First-principles data

## ordered InAs<sub>0.25</sub>Sb<sub>0.75</sub> (Amm2)
DFT (PBE) results
remark: doubtful: it includes the strain energy of another functional's geometry
E<sub>form</sub>: -0.1 eV/atom

## In3 N6 Sc1 Y2 (C2), +2.4% strain along the [001] axis, no transverse cell relaxation
HSEsol results
theoretical lowest direct band-gap energy E<sub>dir</sub>: 2.117 eV

## ZrTiSe4 (P2/m), -2.4% biaxial strain in the (100) plane
PBE+D3(BJ) results
theoretical electronic band gap: 0.0 eV

## LiFeF4 (I41/amd), at 5 GPa
DFT (PBE) results
remark: not the ground state; doubtful
electron band mass: 6.00 mₑ

## tantalum pentoxide (Cmmm)
DFT (PBEsol) results
E<sub>form</sub>: -2.9 eV/atom
measured: Ta2O5 (β, orthorhombic): formation enthalpy -2047.3 kJ/mol

## Cd1 Se1 Te1 Zn1 (Pm)
DFT (PBE) results
mean atomic volume: 30 Å^3/atom

## tantalum phosphide (I4<sub>1</sub>md), +3.38% shear deformation between [100] and [001]
r2SCAN meta-GGA results
energy difference ΔE with respect to the unstrained lattice: 6.279 meV atom⁻¹
τ: 3.898 GPa

## O5 P1 W1 (Pnma), ε_[010] = +1%, uniaxial
PET-OMAD-S (machine-learned potential) results
mean atomic volume: 14 Å^3/atom
measured: unstrained O5 P1 W1 (Pna21): volume 13.67 Å³/atom (diffraction)

## RuAl3 (P42/mnm), on the lattice of RuIn3
r2SCAN meta-GGA results
theoretical lowest direct band-gap energy E<sub>dir</sub>: 0.913 eV

## Al2 As3 Ga1 In3 N3 (Cm)
DFT (PBEsol) results
density of states within about 0.4 eV of the Fermi energy: 0.092 states/eV per atom

## Al2 As4 Ga3 Sb1 (R3m)
DFT (PBEsol) results
remark: without LO-TO splitting
highest phonon wavenumber at q = 0 (without LO–TO splitting): 377 cm^-1

## 2H-tungsten disulfide
HSE06 hybrid DFT results
theoretical lowest direct band-gap energy E<sub>dir</sub>: 2.289 eV
measured: smallest direct gap 1.97 eV (roughly, as the A exciton's energy, at an unstated temperature, by spectroscopic ellipsometry, on exfoliated multilayer flakes)

## copper indium oxide (P3m1), ε_[0001] = +3%, uniaxial
AM05 results
density of states within about 0.2 eV of the Fermi energy: 0.436 states/eV per atom
average electron speed at the Fermi level: 1.900 10⁵ m/s
energy difference ΔE with respect to the unstrained lattice: 2.477 meV atom⁻¹
uniaxial normal stress (compression negative): 2.205 GPa

## alpha-calcium hydride, under biaxial strain of -1.6% in the (010) plane
PBE+D3(BJ) results
mean atomic volume: 11 Å^3/atom
measured: unstrained CaH2 (Pnma): volume 12.25 Å³/atom (150 K, diffraction)

## ordered W<sub>0.5</sub>Mo<sub>0.5</sub>S<sub>2</sub> (P-6m2), pressurized to 0.5 GPa
PBE+D3(BJ) results
lattice parameter along the a axis: 3.146 Å
cell parameter along the c axis: 12.02 Å
mass density: 6.578 g/cm^3
average nearest-neighbour interatomic distance: 2.402 Å
smallest first-neighbour distance of tungsten: 2.406 Å
maximum distance from W to its first-shell neighbors: 2.406 Å

## Pb1 Si7 (R3m)
r2SCAN meta-GGA results
lattice parameter along the a axis: 3.960 Å
cell parameter along the c axis: 39.18 Å
mass density: 3.781 g/cm^3
average nearest-neighbour interatomic distance: 2.384 Å

## Ba1 Hf2 O6 Sr1 (Fm-3m)
SevenNet-l3i5 (machine-learned potential) results
E<sub>form</sub>: -3.4 eV/atom

## Hf1 O5 W1 (Pm), under biaxial strain of +1.5% in the (100) plane
DFT (PBE) results
lattice parameter along the a axis: 3.896 Å
length of lattice vector b: 3.883 Å
cell parameter along the c axis: 6.759 Å
mass density: 7.319 g/cm^3
average nearest-neighbour interatomic distance: 1.915 Å
smallest first-neighbour distance of oxygen: 1.802 Å

## Se5 Ta1 V1 (Pm)
DFT (PBEsol) results
remark: doubtful: it includes the strain energy of another functional's geometry
E<sub>form</sub>: -0.3 eV/atom

## Ag1 Mo3 Nb1 Ta1 (Cmm2)
PET-OMat-S (machine-learned potential) results
Hill shear modulus: 36.83 GPa
polycrystalline Young's modulus (Hill): 103.7 GPa
Voigt-Reuss-Hill Poisson ratio ν<sub>VRH</sub>: 0.408
v<sub>L</sub> (polycrystal): 4.646 km s⁻¹
shear sound speed (polycrystalline): 1.830 km s⁻¹
Debye temperature Θ<sub>D</sub> from the average sound velocity: 240.8 K

## Li4 N2 Sr1 (I4<sub>1</sub>/amd)
DFT (PBE) results
remark: doubtful: it includes the strain energy of another functional's geometry
E<sub>form</sub>: -0.5 eV/atom

## B1 O4 Sb1 (I-4)
HSE06 hybrid DFT results
theoretical lowest direct band-gap energy E<sub>dir</sub>: 4.844 eV

## Hf2 Nb1 S8 Zr1 (P-3m1)
PBE+D3(BJ) results
lattice parameter along the a axis: 3.541 Å
cell parameter along the c axis: 22.93 Å
mass density: 5.321 g/cm^3
average nearest-neighbour interatomic distance: 2.524 Å
smallest first-neighbour distance of zirconium: 2.538 Å
maximum distance from Zr to its first-shell neighbors: 2.538 Å

## PbFCl-type BaFI
DFT-LDA results
mean atomic volume: 27 Å^3/atom
measured: volume 28.74 Å³/atom (diffraction)

## full-Heusler MnNi<sub>2</sub>Sn
r2SCAN meta-GGA results
net magnetization: 1.1 μB/atom
measured: saturation moment per atom 1.05 μB (L2_1 Heusler)

## WS (P-6m2)
r2SCAN meta-GGA results
density of states within about 0.2 eV of the Fermi energy: 0.817 states/eV per atom
average electron speed at the Fermi level: 5.788 10⁵ m/s

## Mo1 Re1 S8 W2 (P3m1), +3% shear deformation between [1-100] and [0001]
DFT-LDA results
density of states within about 0.4 eV of the Fermi energy: 0.291 states/eV per atom

## Ag1 In4 Ni6 Pd1 (Pmm2), under biaxial strain of +1.5% in the (001) plane
PET-OMAD-S (machine-learned potential) results
mean atomic volume: 16 Å^3/atom

## ordered Sn<sub>0.5</sub>Si<sub>0.5</sub>C (P3m1), P3m1 ordered phase, 25% dissimilar pairs
DFT (PBE) results
lattice parameter along the a axis: 3.347 Å
cell parameter along the c axis: 11.04 Å
mass density: 5.300 g/cm^3
average nearest-neighbour interatomic distance: 1.985 Å

## daubréelite (iron chromium sulfide), under biaxial strain of -0.5% in the (001) plane
DFT (PBE) results
remark: not the ground state
maximum atom-resolved spin moment: 3.132 Bohr magnetons
energy difference ΔE with respect to the unstrained lattice: 0.427 meV atom⁻¹
average in-plane stress (σ<sub>xx</sub> + σ<sub>yy</sub>)/2 (tensile > 0): -0.608 GPa
measured: unstrained FeCr2S4 (Fd-3m): ordered moment 4.2 μB (powder, for Fe, neutron diffraction)

## Mg2SnGeO6 (R3), at 8 GPa
SevenNet-0 (machine-learned potential) results
remark: without LO-TO splitting
highest phonon wavenumber at q = 0 (without LO–TO splitting): 666 cm^-1

## Li4AgFeO4 (Aea2)
PBE+U results
mean atomic volume: 11 Å^3/atom